Computed values

Compound, Space group, System, experimental value, Functional, Remark, Result
tetragonal CaMgSb, No. 139, -, -, PET-OMat-S (machine-learned potential), without LO-TO splitting, highest phonon wavenumber at q = 0 (without LO–TO splitting) 233 cm^-1
rhombohedral Co₃IrSb₄Te₄, No. 146, -, -, PBEsol, -, calculated bandgap energy 0.27 eV
ZrPtSe3Te, P3m1, -, -, vdW-DF, without LO-TO splitting, highest phonon wavenumber at q = 0 (without LO–TO splitting) 233 cm^-1
monoclinic Mg₃CuS₃Se, No. 8, -, -, r2SCAN+SOC, -, N(E) within ~0.2 eV of EF 0.533 states/eV per atom
hexagonal ZnNb₂B₆, No. 191, -, -, LDA, -, formation energy from the elements -0.41 eV atom⁻¹
Heusler ScCo₂Sn, -, -, volume 14.81 Å³/atom (diffraction), PET-OMat-S (machine-learned potential), -, average volume per atom 15.0 Å³ per atom
rhombohedral In₂CoNiSb₂, No. 160, -, -, r2SCAN+rVV10, -, average volume per atom 19.4 Å³ per atom
orthorhombic Ca₃SeC₃, No. 65, "+1.5% [010] uniaxial strain, lateral dimensions fixed", -, PBEsol+D4, without LO-TO splitting, highest phonon wavenumber at q = 0 (without LO–TO splitting) 1660 cm^-1
orthorhombic SrMgGe, No. 62, using the SrMgSi cell parameters, -, HSE06, -, calculated bandgap energy 0.37 eV
orthorhombic Cs₂Pd₂CoS₄, No. 69, -, -, HSE06, -, formation energy from the elements -0.94 eV atom⁻¹
NiSiO3, R-3, "-2.25% uniaxial strain along [0001], other dimensions held", -, WC, -, total magnetic moment per atom 0.40 μB/atom
Cd3Zn3S2Se4, P3m1, "+1.6% uniaxial strain along [1-100], other dimensions held", -, Stillinger-Weber (force field), without LO-TO splitting, highest phonon wavenumber at q = 0 (without LO–TO splitting) 413 cm^-1
rhombohedral ordered Sn₀.₁₂₅Si₀.₈₇₅, No. 160, "(0001) biaxial strain, ε = -1%", -, PET-MAD-S 1.6 (machine-learned potential), -, average volume per atom 21.5 Å³ per atom
Ca2PdCuN2, Pmmm, -, -, r2SCAN, -, N(E) within ~0.2 eV of EF 0.360 states/eV per atom; polarization-averaged intraband plasma energy 3.402 eV; orientationally averaged ρλ figure of merit 21.89 10⁻¹⁶ Ω m²
Ga3AlSb4, Cm, -, -, r2SCAN, -, calculated bandgap energy 0.28 eV
orthorhombic Ag₂CdHfSe₂Te₂, No. 42, -, -, BEEF-vdW, -, frequency of the lowest Γ-point optical mode (negative values denote imaginary frequencies) 25.22 cm^-1
CaCuO2, P4/mmm, -0.75% uniaxial strain along [110], "unstrained CaCuO2 (tetragonal, P4/mmm): a = 3.85, c = 3.16 Å", r2SCAN, -, unit cell dimension a 3.823 angstrom; length of lattice vector c 3.167 angstrom; ρ 4.865 g/cm^3; average distance from each atom to its closest neighbor 2.054 angstrom; distance from oxygen to the closest atom in its first coordination shell 1.912 angstrom; largest O–ligand distance in the first coordination shell 1.912 angstrom
monoclinic AlB₃N₄, No. 8, -, -, r2SCAN+rVV10, -, unit cell dimension a 5.798 angstrom; cell length b 2.594 angstrom; length of lattice vector c 9.132 angstrom; ρ 2.836 g/cm^3; average distance from each atom to its closest neighbor 1.512 angstrom; interaxial angle β in the conventional cell 100.1 degrees
orthorhombic ordered Cs₀.₂K₀.₈Cl₀.₂I₀.₈, No. 71, -, -, revTPSS, doubtful: it includes the strain energy of another functional's geometry, energy relative to the composition-weighted average of Cs₅ClI₄ and K₅ClI₄ in their Immm forms 8.611 meV per atom
rhombohedral Pb₃SnO₆, No. 148, +2% [11-20] uniaxial strain, -, r2SCAN, -, length of lattice vector c 14.14 angstrom; ρ 9.570 g/cm^3; average distance from each atom to its closest neighbor 2.173 angstrom; distance from tin to the closest atom in its first coordination shell 2.068 angstrom; largest Sn–ligand distance in the first coordination shell 2.078 angstrom; ⟨ε⊥⟩ -0.623 %
Zn8SeTe7, P-42m, -, -, N12, -, average volume per atom 27.5 Å³ per atom
tetragonal BaTiN₂, No. 122, -, -, PBEsol, -, orientationally averaged effective hole mass (harmonic average) 0.685 m_0; Hill shear modulus 34.06 GPa; VRH Young's modulus 91.95 GPa; elastic stiffness c11 200.9 GPa; elastic stiffness c12 73.34 GPa
hexagonal NbNi₅, No. 189, -, -, PET-OMat-S (machine-learned potential), -, frequency of the lowest Γ-point optical mode (negative values denote imaginary frequencies) 146.3 cm^-1
rhombohedral YScIn₂N₄, No. 166, at p = 15 GPa, -, HSE06, -, calculated bandgap energy 3.14 eV